PET-OMAD-S (machine-learned potential) predicts that titanium hafnium tin sulfide (Ti2HfSnS8) (space group C222, #21) has a cell volume per atom of 22 Å^3/atom.

LDA predicts that barium zirconium tin oxide (Ba3Zr2SnO9) (space group Cmmm, #65) (remark: doubtful: it includes the strain energy of another functional's geometry) has an enthalpy of formation of -3.3 eV per atom.

PBE0@PBE gives strontium magnesium nitride (SrMg2N2) (space group P-3m1, #164) a theoretical direct gap E_g,dir of 3.416 eV.

GGA-PBE predicts that a two-dimensional crystal of stannic sulfide has an electron affinity of 5.1 eV.

GGA-PBEsol predicts that hafnium zirconium titanium oxide (Hf2ZrTiO8) (space group C222, #21) has a cell volume per atom of 13 Å^3/atom.

PBEsol+D3(BJ) predicts that Sb_Ge (site 2 of 5) in SiGe5N8 (space group Pm, #6) (10% Sb) (remark: doubtful: the cells may be in different spin or electronic states, so their differences needn't come from the stated change) has a theoretical max. energy gap near E_F of 1.566 eV and a theoretical E_gap (HOMO-LUMO) of 0.000 eV.

SevenNet-l3i5 (machine-learned potential) gives hcp copper (space group P6_3/mmc, #194) a cell volume per atom of 12 Å^3/atom. Experimentally, Cu (Fm-3m) has a volume of 11.58 Å³/atom (diffraction).

GGA-PBE predicts that V substituting for Si (next to 2 Si and 2 Sn) in Si2GeSn (space group Pmm2) (under -2.4% of biaxial strain in the (001) plane ({001} on the underlying tetragonal axes), 1 in 16) (remark: doubtful) has a ΔE_sub of 2.2 eV.